| crystal | symmetry | system | theory | remark | result | measured |
|---|---|---|---|---|---|---|
| Si2CSn | R3m | at 8 GPa | rev-vdW-DF2 | - | near-Fermi-level density of states (DOS, window half-width ≈ 0.2 eV) 0.247 states/eV per atom; mean Fermi speed 10.35 10⁵ m/s | - |
| ScV2N2Cl | P-6m2 | - | LDA | - | near-Fermi-level density of states (DOS, window half-width ≈ 0.2 eV) 0.747 states/eV per atom | - |
| SbNbBi2I2 | P-6m2 | - | GGA-PBE | - | near-Fermi-level density of states (DOS, window half-width ≈ 0.2 eV) 0.709 states/eV per atom | - |
| VWC2 | Pmm2 | - | AM05 | - | near-Fermi-level density of states (DOS, window half-width ≈ 0.2 eV) 0.749 states/eV per atom; mean Fermi speed 2.967 10⁵ m/s | - |
| PbGeSbAs | R3m | - | LDA | - | near-Fermi-level density of states (DOS, window half-width ≈ 0.2 eV) 0.323 states/eV per atom; mean Fermi speed 10.42 10⁵ m/s | - |
| Au5Ga | R32 | - | PBEsol+D3(BJ) | - | near-Fermi-level density of states (DOS, window half-width ≈ 0.2 eV) 0.299 states/eV per atom | - |
| NiCu4 | C2/m | +3% biaxial strain in the (001) plane, other dimensions held | WC | - | near-Fermi-level density of states (DOS, window half-width ≈ 0.2 eV) 0.477 states/eV per atom; strain energy per atom 24.12 meV/atom; average in-plane stress (tensile positive) 10.70 GPa | - |
| Ba2TiTaO6 | P4/mmm | biaxial ε_∥ = -3%, (001) plane | GGA-PBEsol | - | near-Fermi-level density of states (DOS, window half-width ≈ 0.2 eV) 0.203 states/eV per atom; strain energy per atom 33.10 meV/atom; average in-plane stress (tensile positive) -14.06 GPa | - |
| ReSSe | P-3m1 | - | GGA-PBE | - | near-Fermi-level density of states (DOS, window half-width ≈ 0.2 eV) 0.631 states/eV per atom | - |
| TaTiSi2 | Cmmm | biaxial ε_∥ = +1.6%, (010) plane | GGA-PBE | - | near-Fermi-level density of states (DOS, window half-width ≈ 0.2 eV) 0.520 states/eV per atom; strain energy per atom 8.433 meV/atom; average in-plane stress (tensile positive) 5.243 GPa | - |
| InNbS4 | P-6m2 | ε = +3% along [11-20], all other strain components zero | PBE+D3(BJ) | - | near-Fermi-level density of states (DOS, window half-width ≈ 0.2 eV) 1.079 states/eV per atom; strain energy per atom 5.457 meV/atom; uniaxial stress (tension positive) 2.917 GPa | - |
| HfCo3Al2 | P6/mmm | - | revPBE | - | near-Fermi-level density of states (DOS, window half-width ≈ 0.2 eV) 0.895 states/eV per atom; spin polarisation in the vicinity of the Fermi level -46.37 %; largest single-site spin moment (m_max) 0.364 Bohr magnetons | - |
| TeMoO6 | Amm2 | external pressure of 6 GPa | GGA-PBE | doubtful | near-Fermi-level density of states (DOS, window half-width ≈ 0.2 eV) 0.053 states/eV per atom | - |
| Ge2C | P3m1 | - | GGA-PBEsol | - | near-Fermi-level density of states (DOS, window half-width ≈ 0.2 eV) 0.168 states/eV per atom | - |
| Pt4AgCuIn2 | P4/mmm | uniaxial strain ∥ [110]: -4.5% | LDA | - | near-Fermi-level density of states (DOS, window half-width ≈ 0.2 eV) 0.253 states/eV per atom; strain energy per atom 25.60 meV/atom; uniaxial stress (tension positive) -12.64 GPa | - |
| LuYCo4 | F-43m | +1% uniaxial strain along [110] | GGA-PBE | - | near-Fermi-level density of states (DOS, window half-width ≈ 0.2 eV) 1.108 states/eV per atom; spin polarisation in the vicinity of the Fermi level -66.68 %; largest single-site spin moment (m_max) 1.141 Bohr magnetons; strain energy per atom 0.401 meV/atom; uniaxial stress (tension positive) 0.875 GPa | - |
| ScFeGe | P-62m | (10-10)-plane biaxial strain: +1%, cell clamped out of plane | LDA | - | near-Fermi-level density of states (DOS, window half-width ≈ 0.2 eV) 1.137 states/eV per atom; spin polarisation in the vicinity of the Fermi level -51.50 %; largest single-site spin moment (m_max) 1.779 Bohr magnetons | ScFeGe (P-62m): ordered moment 0.53 μB (for Fe, at 4 K, by neutron diffraction, on a single crystal) |
| rock-salt HfC | Fm-3m | - | LDA | - | near-Fermi-level density of states (DOS, window half-width ≈ 0.2 eV) 0.146 states/eV per atom | - |
| In4C2Sn | R3m | - | vdW-DF-C09 | - | near-Fermi-level density of states (DOS, window half-width ≈ 0.2 eV) 0.294 states/eV per atom | - |
| Ag5CuSn2 | Pm | - | r²SCAN | - | near-Fermi-level density of states (DOS, window half-width ≈ 0.2 eV) 0.260 states/eV per atom | - |
| CeCdCuO4 | I4mm | uniaxial strain ∥ [110]: +1.5% | LDA+U | - | near-Fermi-level density of states (DOS, window half-width ≈ 0.2 eV) 0.158 states/eV per atom | - |
| ScCo4Si | P-6m2 | -2.4% biaxial strain in the (0001) plane | GGA-PBE | - | near-Fermi-level density of states (DOS, window half-width ≈ 0.2 eV) 1.165 states/eV per atom; spin polarisation in the vicinity of the Fermi level -51.98 %; largest single-site spin moment (m_max) 1.203 Bohr magnetons; strain energy per atom 12.41 meV/atom; average in-plane stress (tensile positive) -6.395 GPa | - |
| rock-salt HfN | Fm-3m | -1.5% biaxial strain in the (001) plane | LDA | - | near-Fermi-level density of states (DOS, window half-width ≈ 0.2 eV) 0.284 states/eV per atom; mean Fermi speed 11.41 10⁵ m/s; strain energy per atom 12.90 meV/atom; average in-plane stress (tensile positive) -12.70 GPa | - |
| TiNb2N3 | I4/mmm | - | LDA | - | near-Fermi-level density of states (DOS, window half-width ≈ 0.2 eV) 0.493 states/eV per atom | - |